Calculated properties

compound; symmetry; case; method; remark; result; measured
ZrAuIn; P-6m2; -; DFT-HSE06; -; calculated band gap 0.00 eV; -
LaIr2B2C; I4/mmm, #139; -; DFT-PBEsol; -; lowest optical phonon at the zone centre (negative if imaginary) 102.8 cm⁻¹; -
Mg2Cd3SeTe4; R3m; +2.4% biaxial strain in the (10-10) plane; DFT-HSE06; -; "calculated smallest direct gap 1.288 eV; energy relative to the unstrained cell 7.332 meV/atom; mean in-plane stress, positive in tension 1.459 GPa"; -
Ga2ZnGeN4; I-4; -; DFT-PBEsol; -; lowest optical phonon at the zone centre (negative if imaginary) 174.8 cm⁻¹; -
YAgSeTe; R-3m, #166; -; r²SCAN+SOC; -; hole mass (harmonic mean over directions) 0.438 m_e; -
rock-salt yttrium mononitride; -; -; GW (G0W0@HSE06); -; calculated smallest direct gap 1.629 eV; smallest direct gap = 1.45 eV (powder, optical absorption edge)
VGeAs; I4mm, #107; -; N12; -; volume 14.0 Å³ per atom; -
La3Ga2; I4/mmm, #139; -; DFT (LDA); -; density of states within about 0.2 eV of the Fermi level 1.057 states/eV per atom; -
ordered CrSn1.5Ge0.5; Amm2, #38; -; optB88-vdW; -; formation energy 0.38 eV per atom; -
NbTiGe; P-62m, #189; -; DFT-r2SCAN; doubtful: the average over energy may be far from the value at the Fermi level itself, and can even change the other way; density of states within about 0.2 eV of the Fermi level 0.682 states/eV per atom; -
AlZr; P-3m1, #164; -; DFT-r2SCAN; -; "resistivity times mean free path, ρλ (in the basal plane) 9.391 10⁻¹⁶ Ω m²; resistivity times mean free path, ρλ (along c) 43.20 10⁻¹⁶ Ω m²"; -
LiAgSe; Cmme; -; B1WC; -; calculated smallest direct gap 3.222 eV; -